First-principles data

compound, space group, system, measured, method, remark, result
TiSiO4 (titanium orthosilicate), No. 3, +1.5% shear strain between [100] and [001], -, WC, doubtful, m_h* (harmonic average over directions) 2.157 m₀
MoReS2Te2, No. 156, -4.5% biaxial strain in the (0001) plane, -, PBE+D3(BJ), -, volume 19 Å³/atom
beta-silver selenide, -, +1.5% biaxial strain in the (001) plane, "Ag2Se (P212121): a = 4.35, b = 7.075, c = 7.769 Å (powder X-ray diffraction, on the paper's own axes); unstrained Ag2Se (P212121): density = 8 g/cm³", DFT-r2SCAN, -, a-axis lattice constant 4.516 Å; b 7.174 Å; c-axis length 7.482 Å; density ρ 8.075 g/cc; mean distance to the closest neighbouring atom 2.663 Å; shortest Ag–neighbor distance in the first coordination shell 2.657 Å
WMo3Se12, Pm, -, -, r2SCAN+rVV10, -, m_h* (harmonic average over directions) 0.491 m₀
BiAsSTe2, No. 160, -, -, MACE-MPA-0+D3(BJ) (machine-learned potential), -, lowest optical phonon frequency at Γ (imaginary shown as negative) 41.13 1/cm
AlCl3 (aluminum chloride), No. 12, -1% uniaxial strain along [010], -, PBE+D3(BJ), -, total energy per atom referenced to zero strain 0.526 meV per atom; uniaxial tensile stress (negative in compression) -0.698 GPa
Hf4ZrN5, Immm, +1.5% biaxial strain in the (001) plane, -, DFT-PBEsol, -, calculated bandgap energy 0.0 eV
ilmenite CdSnO3, R-3, -, band gap = 3.07 eV (ilmenite), HSE06@PBE, -, calculated bandgap energy 2.7 eV
MgZnO2, No. 166, -1% biaxial strain in the (0001) plane, -, rigid-ion Morse (force field), -, total energy per atom referenced to zero strain 2.213 meV per atom; mean in-plane normal stress in the tension-positive convention -3.873 GPa
ZnPbO2, No. 99, -, -, DFT (LDA), -, calculated bandgap energy 0.9 eV
MgZn4O5, No. 156, -, -, DFT-PBEsol, -, volume 12 Å³/atom
Tl4Ga4SSe7, No. 6, -, -, rev-vdW-DF2, -, ΔE_f -0.3 eV/atom
GeSi2O6, C2, +3.6% biaxial strain in the (010) plane, -, DFT-PBE, -, total energy per atom referenced to zero strain 10.40 meV per atom; mean in-plane normal stress in the tension-positive convention 3.494 GPa
Ba2CaHf3O9, Amm2, -, -, DFT-PBE, -, volume 15 Å³/atom
hexagonal sodium antimonide, No. 194, -, "a = 5.355, c = 9.496 Å (Na3As type), density = 2.67 g/cm³ (hexagonal, calculated density)", DFT-r2SCAN, -, a-axis lattice constant 5.319 Å; c-axis length 9.475 Å; density ρ 2.728 g/cc; mean distance to the closest neighbouring atom 3.111 Å; shortest Na–neighbor distance in the first coordination shell 3.071 Å; longest Na bond length in the first coordination shell 3.457 Å
TaNbCN, No. 8, +2.4% uniaxial strain along [100], -, optB88-vdW, -, calculated bandgap energy 0.0 eV
orthorhombic palladium monosilicide, -, +2.4% biaxial strain in the (010) plane, -, DFT-PBEsol, -, DOS within ~0.2 eV of E_F 0.275 states/eV per atom; total energy per atom referenced to zero strain 6.100 meV per atom; mean in-plane normal stress in the tension-positive convention 2.520 GPa
rock-salt LaS, Fm-3m, +2% biaxial strain in the (001) plane, -, PBE+D3(BJ), -, DOS within ~0.2 eV of E_F 0.576 states/eV per atom; ⟨v_F⟩ 6.907 10⁵ m/s; total energy per atom referenced to zero strain 13.60 meV per atom; mean in-plane normal stress in the tension-positive convention 4.152 GPa
Sb2Se2Te, R3m, "+3% biaxial strain in the (0001) plane, other dimensions held", -, PET-MAD-S 1.6+D3(BJ) (machine-learned potential), -, lowest optical phonon frequency at Γ (imaginary shown as negative) 42.30 1/cm
TiVGe2, Pmmm, -, -, PET-MAD-S 1.6 (machine-learned potential), without LO-TO splitting, highest Γ-point phonon frequency 357 1/cm
YNiBi, F-43m, on the lattice of YPtBi, -, PET-OMat-S (machine-learned potential), without LO-TO splitting, highest Γ-point phonon frequency 135 1/cm
K4ZnPAs, R3m, -, -, PET-OMAD-S (machine-learned potential), -, elastic constant C44 3.76 GPa
H (hydrogen), No. 65, -, -, rSCAN, -, m_e* 0.78 m₀
AlBP2, No. 38, -, -, rev-vdW-DF2, doubtful, b 6.861 Å